When the (100) surface of EuIr₂Si₂ (I4/mmm) (8.1 Å thick film) is calculated with r²SCAN (remark: doubtful: it includes the strain energy of another functional's geometry), the γ_surf is 1.95 J/m^2. We ran r²SCAN on Ag₄SbSe₄ (C2/m) (remark: doubtful: it includes the strain energy of another functional's geometry) and found that its ΔHf is -0.10 eV per atom. When TaVMoC₂ (R3m) is calculated with PBEsol, the B0 is 286 GPa. When Bi2O2Se (I4/mmm) is calculated with r2SCAN+rVV10, the computed maximum bandgap in the neighbourhood of the Fermi energy is 0.858 eV and the computed gap between the highest occupied and lowest unoccupied levels is 0.858 eV. When MgZn₃Ag₂F₁₀ (Cm) is calculated with PBEsol, the conduction-band effective mass is 0.47 m₀. We ran LDA on a (110)-cut slab of Zr₂MoCu (roughly 7 angstroms thick) and found that its workfunction is 4.00 eV. When the (111) surface of AuCu3-type UPb₃ (10.9 Å thick film) is calculated with LDA (VWN) (remark: not the ground state), the total magnetic moment per atom is 0.66 μ_B/atom. When the neutral point defect Hᵢ in BeZnTe₂ (P4̄m2) (periodic cell with 32 atoms) is calculated with r2SCAN+D3(BJ), the total spin moment ms of the cell is 1 Bohr magnetons and the largest single-site spin moment (m_max) is 0.148 Bohr magnetons. When CoPt2Cu4 (Immm) is calculated with r2SCAN+rVV10, the density of states N(E) averaged over approximately EF ± 0.2 eV is 0.405 states/eV per atom, the near-EF spin polarization is -14.67 % and the largest single-site spin moment (m_max) is 2.097 Bohr magnetons. When LaYNiCu (F4̄3m) is calculated with optB88-vdW (remark: doubtful: it includes the strain energy of another functional's geometry), the ΔHf is -0.24 eV per atom. When the (010) surface of Si₂CGe (Cm) (5.0 Å thick film) is calculated with PBEsol, the γ_surf is 1.24 J/m^2. When Nb substituting for Pd in Pd (Fm-3m) (1 in 27) is calculated with HISS, the density of states N(E) averaged over approximately EF ± 0.4 eV is 0.948 states/eV per atom. When the point defect Pb_Al in Rh₂PtAl (I4̄m2) (1 of 8 replaced) is calculated with r²SCAN, the energy of substitution is 2.50 eV. We ran DSH on orthorhombic MgSiN₂ (Pna2₁) and found that its computed maximum bandgap in the neighbourhood of the Fermi energy is 6.464 eV and its computed gap between the highest occupied and lowest unoccupied levels is 6.464 eV. Experimentally, it has a band gap of 5.6 eV (wurtzite-type superstructure, orthorhombic, powder, X-ray absorption and emission spectroscopy). We ran PBEsol on Hg substituting for Zn in Sc4AgZn2In (R-3m) (1 in 8) and found that its density of states N(E) averaged over approximately EF ± 0.4 eV is 0.880 states/eV per atom. We ran HISS on Cl substituting for O (site 1 of 3) in a sheet of SnI2O6F2 (1 in 18) (remark: doubtful) and found that its electron affinity χ is 4.90 eV. We ran vdW-DF3-opt1 on a freestanding sheet of NaSnBr₃ and found that its E_vac − E_VBM is 6.55 eV. When the point defect W_Mn in a sheet of MgMn₂O₈ (1 of 6 replaced) is calculated with r²SCAN (remark: doubtful: the run may have ended in a false, metastable or unconverged electronic or spin state), the largest single-site spin moment (m_max) is 0.436 Bohr magnetons. When the neutral point defect Vac_Ge in Ag₃GeS₄ (I4̄2m) (periodic cell with 32 atoms) is calculated with r2SCAN+SOC, the density of states N(E) averaged over approximately EF ± 0.4 eV is 0.622 states/eV per atom. When a neutral Sr vacancy (16-fold site) in Sr3Pd7Al2 (C2/m) (36-atom cell, from the pure elements) is calculated with PBEsol (remark: doubtful), the E_form is 2.21 eV. We ran PET-MAD-S 1.6 (machine-learned potential) on the (100) surface of Ti₃SnC (P4/mbm) (5.9 Å thick film) (remark: doubtful) and found that its γ_surf is 2.34 J/m^2. We ran r²SCAN on TiPtGe₂ (Pmc2₁) and found that its cell volume per atom is 16.7 A^3/atom. We ran PBEsol on CaIn₂Ir₄Ge₄ (I4̄2m) and found that its B0 is 149 GPa. We ran BEEF-vdW on the point defect Lu_Sn in Ti₂Sn (P6₃/mmc) (1 of 12 replaced) and found that its density of states N(E) averaged over approximately EF ± 0.4 eV is 1.017 states/eV per atom. When V substituting for Ti in L12 TiAl3 (Pm-3m) (1 in 8) is calculated with HSE06, the density of states N(E) averaged over approximately EF ± 0.4 eV is 0.447 states/eV per atom. We ran r²SCAN on a neutral Ba vacancy in BaSrMg4 (F-43m) (24-atom cell, from the pure elements) (remark: doubtful) and found that its E_form is 1.84 eV. We ran rev-vdW-DF2 on the point defect W_Ta in TaPt₂Pd (Pmmn) (1 of 8 replaced) and found that its density of states N(E) averaged over approximately EF ± 0.4 eV is 0.493 states/eV per atom. We ran HSE06 on the neutral point defect Vac_Si (site 2 of 5) in Si₅C (P3̄m1) (Si-rich environment, 36 atoms per supercell) (remark: doubtful: it includes the strain energy of another functional's geometry) and found that its E_form is 2.70 eV. When TaRu₃B (Pm3̄m) is calculated with HSE06, the density of states N(E) averaged over approximately EF ± 0.4 eV is 0.205 states/eV per atom. When a (100)-cut slab of SnTe₅ (t ≈ 11 Å, outermost Te atoms replaced with S) is calculated with PBEsol+SOC, the density of states N(E) averaged over approximately EF ± 0.2 eV is 0.463 states/eV per atom. We ran PET-OMAD-S (machine-learned potential) on Pb substituting for Ga (site 1 of 3) in Sr2Ir3AuGa4 (C222) (1 in 12) and found that its energy of substitution is 1.38 eV. We ran MACE-MPA-0 (machine-learned potential) on the point defect La_Ba in BaSrBiSbO₆ (R3) (1 of 4 replaced) and found that its energy of substitution is -1.46 eV.